First-principles data

GaAl₂As₃ (space group I-4m2), biaxially strained by +2% in the (110) plane
functional: HSE06@PBE
calculated E_g^dir: 1.948 eV

AlGaIn₂O₆ (space group R3), +2% [0001] uniaxial strain
functional: DFT (LDA)
calculated E_g^dir: 2.133 eV

Si₂N₂O (space group Cmc2₁)
functional: HSE06@PBE
calculated E_g^dir: 6.647 eV

TaScBa₂O₆ (space group Fm-3m), in the unit cell of Ba₂GaTaO₆
functional: DFT (LDA)
calculated E_g^dir: 3.041 eV
experiment: unstrained TaScBa2O6 (Fm-3m): band gap = 4.66 eV (powder, diffuse reflectance)

cubic perovskite ZrBaO₃, biaxially strained by +2% in the (110) plane
functional: PBE0
calculated E_g^dir: 5.423 eV
experiment: unstrained ZrBaO3 (cubic perovskite, Pm-3m): smallest direct gap = 5.3 eV (Gamma-Gamma)

ZnPbCl6 (space group R-3)
functional: DFT (PBEsol)
calculated E_g^dir: 0.761 eV

Sn₃CdO₄ (space group P4mm)
functional: HSE06@PBE
calculated E_g^dir: 1.806 eV

AlIn₂As₃ (space group I-4m2), -3% [110] uniaxial strain
functional: GW (G₀W₀@PBE)
calculated E_g^dir: 0.861 eV